Calculated properties

| compound | symmetry | system | measured | functional | remark | result |
|---|---|---|---|---|---|---|
| BiGaSe3(010) surface | P21/m | t_film = 3.9 Å | - | r²SCAN | doubtful: it includes the strain energy of another functional's geometry | surface energy 0.16 J/m² |
| tin dioxide (SnO2) | P-3m1 | two-dimensional (2D) nanosheet, thickness 1 layer | - | rev-vdW-DF2 | - | cleavage energy 0.26 J/m² |
| NbW2Mo | F-43m | - | - | WC | doubtful: it includes the strain energy of another functional's geometry | formation energy -0.09 eV per atom |
| HfTiSi | P31m | neutral vacancy on the Si sublattice (VSi) (next to 6 Hf and 3 Ti), 27-atom cell, μ_i = μ_i(pure element) | - | SCAN+rVV10 | doubtful: it includes the strain energy of another functional's geometry | formation energy 4.28 eV |
| YCu6Ge2 | P4/mmm | neutral vacancy on the Cu sublattice (VCu) (14-fold site), 36-site supercell | - | r²SCAN | - | mean outward shift of the defect site's first shell of neighbours -0.035 Å; largest shift of a host atom 0.088 Å |
| Hf3TiS8 | R-3m | sheet, 3 layers | - | HSE06+D3 | - | mean distance to the nearest neighbour 2.475 Å; height between the outermost atoms 15.24 Å; mean spacing of the layers 6.168 Å |
| SrNi2Ga2 | Fddd | (001) surface, 9.4 Å film | - | r²SCAN | - | surface energy 1.46 J/m² |
| TiSn2Se6 | C2/m | two-dimensional (2D) nanosheet, 2 layers thick | - | r²SCAN+D3(BJ) | - | cleavage energy 0.32 J/m² |
| Ge8S3Se5 | P1 | neutral Ge vacancy (site 6 of 6), 32-atom cell | - | B1WC | - | calculated gap between filled and empty levels 0.000 eV; net spin moment of the cell 0.000 μB; largest spin moment on one atom 0.000 μB |
| Ga5P2AsSb2(100) surface | Imm2 | t_film = 8.1 Å | - | HSE | - | surface energy 0.60 J/m² |
| RuPd2Pt6 | Immm | - | - | GGA-PBEsol | doubtful | density of states within about 0.4 eV of the Fermi level 1.517 states/eV per atom; largest spin moment on one atom 0.735 μB; energy of mixing from RuPt8 and RuPd8 in the I4/mmm structure -13.49 meV/atom |
| V6Ni3Pt | Amm2 | - | - | r²SCAN | - | volume 12.5 Å³ per atom |
| Sc6RhAs2 | P-62m | - | - | SevenNet-0 (machine-learned potential) | - | elastic constant C44 11.18 GPa; Poisson's ratio (Hill average) 0.408; longitudinal speed of sound in a polycrystal 4.623 km/s; transverse speed of sound in a polycrystal 1.820 km/s; elastic Debye temperature 226.2 K |
| Zr2TiAl | Fm-3m | - | - | HSEsol | - | density of states within about 0.2 eV of the Fermi level 0.565 states/eV per atom; spin polarisation near the Fermi level -43.83 %; largest spin moment on one atom 1.846 μB |
| AgGaBr2I2 | P1 | neutral Ag vacancy, 30-atom cell, from the pure elements | - | GGA-PBEsol | doubtful | formation energy 1.19 eV |
| Hf3MoC3N | Amm2 | - | - | MS-PBEl | - | volume 11.6 Å³ per atom |
| TcP3 | Pnma | (010) surface, 7.7 Å film | - | HISS | doubtful: it includes the strain energy of another functional's geometry | surface energy 1.88 J/m² |
| Li2ThTl2S4 | C2/m | Bi-on-S substitution (BiS) (next to 1 Li), site fraction 1/16 | - | GGA-PBEsol | - | substitution energy 3.33 eV |
| SrGa2Te4 | Cccm | neutral Te vacancy (site 1 of 2), 28-atom cell, from the pure elements | - | PET-MAD-S 1.6 (machine-learned potential) | - | formation energy 2.14 eV |
| Na2HOBr | P21/m | - | - | GGA-PBEsol | - | volume 16.5 Å³ per atom |
| BaAgIn6 | P4/mmm | - | - | PBEsol+D3(BJ) | - | density of states within about 0.4 eV of the Fermi level 0.337 states/eV per atom |
| Ca6AuZn5 | C2/m | - | - | HSE12s | - | density of states within about 0.4 eV of the Fermi level 0.560 states/eV per atom |
| Mg2CuGaSe4 | I-42m | S substituting for Se, 1 in 20 | - | HSE | - | substitution energy -0.23 eV |
| LiFeCl4 | I-4 | - | - | GGA-PBEsol | without LO-TO splitting | highest zone-center phonon frequency 373 cm⁻¹ |
| HfTa3C2As2(11-20) surface | P3m1 | t_film = 6.6 Å | - | GGA-PBEsol | - | density of states within about 0.2 eV of the Fermi level 0.538 states/eV per atom |
| In3Cu2Co2Sb3 | P3m1 | - | - | GGA-PBEsol | - | lattice constant a 4.125 Å; lattice constant c 12.84 Å; density 8.374 g/cm³; mean distance to the nearest neighbour 2.567 Å; shortest distance between two atoms 2.449 Å |
| beta-ZnP2 | P21/c | Cl substituting for P (site 3 of 4), 1 in 16 | undoped ZnP2 (beta, monoclinic, P21/c): band gap = 1.6 eV (exciton optical spectroscopy) | HSE | - | calculated widest gap near the Fermi level 1.563 eV; calculated gap between filled and empty levels 1.563 eV |
| YNi2Sb2 | - | thin (100)-oriented layer, around 9 Å in thickness, indices relative to the ordered structure's axes | - | HSEsol | - | calculated band gap 0.00 eV |
| SiSbTe3 | R-3 | - | - | rVV10 | without LO-TO splitting | highest zone-center phonon frequency 467 cm⁻¹ |
| Ga2Te5 | I4/m | In substituting for Ga, 1 in 8 | - | LDA | doubtful: it includes the strain energy of another functional's geometry | substitution energy 0.11 eV |
| CdHgZnSe3 | Cm | (010) surface, 10.5 Å film | - | r²SCAN | - | electron affinity 4.42 eV |
| Ga4NP2As | Cm | Te-on-P substitution (TeP) (site 2 of 2), site fraction 1/8 | - | r²SCAN | - | substitution energy 1.25 eV |